vdW-DF-C09 run on Sc2Ge2Te5 (space group P-3m1, No. 164) finished: CBM effective mass = 0.49 mₑ
EAM (force field) run on ordered W0.5Mo0.5Al5 (space group P312, No. 149), under +6.75% shear between [11-20] and [1-100] finished: strain energy E_s = 5.503 meV per atom, τ = 1.500 GPa
GGA-PBE run on Sn6Ni2Co (space group I4/mmm, No. 139) finished: formation energy = -0.14 eV per atom
PBEsol+D3(BJ) run on Se3Cl2 (space group P21/c) finished: CBM effective mass = 0.80 mₑ
GGA-PBEsol run on HfO2 (space group C2/m) finished: volumetric mass density = 8.172 g cm⁻³, avg. NN distance r_NN = 1.984 angstrom, a = 13.06 angstrom, b-axis length = 3.946 angstrom, lattice parameter c = 6.946 angstrom, conventional unit cell angle β = 107.1 °; vs measured: HfO2 (phase not stated): density = 10.2 g/cm³
GGA-PBE run on WMoTe4, sheet, +2% biaxial strain in its plane finished: CBM effective mass = 0.38 mₑ
GGA-PBEsol run on LiH (space group Fm-3m), +5.4% shear strain between [110] and [001] (remark: without LO-TO splitting) finished: top zone-centre optical mode = 630 1/cm; vs measured: unstrained LiH (Fm-3m): highest zone-centre phonon = 592 cm⁻¹ (zone-centre TO phonon)
rev-vdW-DF2 run on wurtzite AlSb finished: CBM effective mass = 0.15 mₑ; vs measured: AlSb (F-43m): electron mass = 0.3 m_e (approximate)
r²SCAN run on In2SbCl, free-standing 2D crystal (remark: doubtful) finished: directionally averaged hole effective mass (harmonic mean) = 2.401 mₑ
GGA-PBE run on Sn7Si (space group P3m1), -0.75% biaxial strain in the (10-10) plane finished: strain energy E_s = 0.948 meV per atom, ⟨σ_∥⟩ (tension positive) = -0.620 GPa
GGA-PBE run on SrSnGe2 (space group P4/mmm), at 0.5 GPa (remark: doubtful) finished: density of states within about 0.2 eV of the Fermi energy = 0.511 states/eV per atom, mean carrier speed at the Fermi energy = 5.511 10⁵ m/s
PET-OMat-S (machine-learned potential) run on ordered Sc0.5Al0.5N (space group C2/m, No. 12) finished: mean atomic volume = 10.1 Å³ per atom
PET-OMat-S (machine-learned potential) run on Cd2K5As3 (space group I4/mmm, No. 139) finished: stiffness matrix element C44 = 13.45 GPa, Poisson's ratio from the Hill-averaged bulk and shear moduli = 0.257, polycrystalline longitudinal sound velocity = 3.296 km/s, shear sound speed (polycrystalline) = 1.885 km/s, Debye temperature from elastic wave velocities = 197.5 K
MACE-MPA-0 (machine-learned potential) run on GaRu2EuAs (space group I4mm, No. 107), biaxial ε_∥ = -0.75%, (001) plane finished: strain energy E_s = 0.995 meV per atom, ⟨σ_∥⟩ (tension positive) = -1.116 GPa
DFT-LDA run on CuFeI4 (space group Cm) (remark: doubtful: it includes the strain energy of another functional's geometry) finished: formation energy = -0.35 eV per atom
r²SCAN run on NbWSSe3 (space group P3m1) (remark: doubtful: it includes the strain energy of another functional's geometry) finished: formation energy = -0.86 eV per atom
GGA-PBE run on Bi2Sb2Se3TeS2, sheet (remark: doubtful) finished: IP = 5.63 eV
GGA-PBEsol run on ScLaPbO4 (space group I4mm, No. 107) finished: directionally averaged hole effective mass (harmonic mean) = 0.857 mₑ
r²SCAN run on Sn3TaSe8, free-standing 2D crystal, ε_biax = +1% in plane finished: strain energy E_s = 2.059 meV per atom, average in-plane stress (tensile positive) = 0.797 N/m
GLLB-SC run on OsNa2O4 (space group P-62m, No. 189), biaxial ε_∥ = -3.6%, (0001) plane finished: CBM effective mass = 8.13 mₑ
rev-vdW-DF2 run on orthorhombic SiSe2, +1.5% (001) biaxial strain, out-of-plane dimension fixed finished: CBM effective mass = 0.62 mₑ
GGA-PBEsol run on ordered In0.25Ga0.25Al0.5P (space group P3m1, No. 156), P3m1 site ordering, fraction of unlike pairs = 30% finished: mean atomic volume = 21.5 Å³ per atom
GGA-PBE run on hexagonal La2O3 (space group P-3m1), -2% uniaxial strain along [1-100] (remark: doubtful) finished: CBM effective mass = 1.49 mₑ
GGA-PBE run on Zn4CdMgO6 (space group P2/m, No. 10), biaxial ε_∥ = +0.8%, (001) plane (remark: doubtful) finished: directionally averaged hole effective mass (harmonic mean) = 0.748 mₑ